Calculated properties

KFe3(SeO4)2(OH)6 (R-3m)
functional: r²SCAN+U
volume: 11 Å³ per atom
measured: volume = 10.61 Å³/atom (183 K, diffraction)

ULiNaCl6 (P-31c, trigonal)
functional: r²SCAN+U
sizes of spin moments (with spin-orbit coupling, U): 1.77 μB
net spin moment (with spin-orbit coupling): 1.90 μB per formula unit

Sc3SbSe2 (C2/c)
functional: DFT-r2SCAN
energy of formation: -1.6 eV per atom

HfZrTiNi2Pd2As4 (Pm)
functional: DFT-HSE06
computed band gap with spin-orbit coupling: 0.00 eV